crystal & space group & system & observed & theory & average volume per atom [Å3/atom] \\
\hline
Li2SbNbO6 & R-3 & - & - & PET-OMat-S (machine-learned potential) & 10.9 \\
trigonal In$_{3}$Ni$_{2}$ & P$\bar{3}$m1 & - & volume 17.65 Å³/atom (diffraction) & DFT-PBE & 18.3 \\
monoclinic Co$_{6}$HfZr$_{2}$Si$_{6}$ & C2/m & uniaxial strain ε = +1.5% along [100] & - & DFT-PBE & 13.6 \\
LiNaClBr & R3m & -3% biaxial strain in the (0001) plane & - & DFT-PBE & 21.1 \\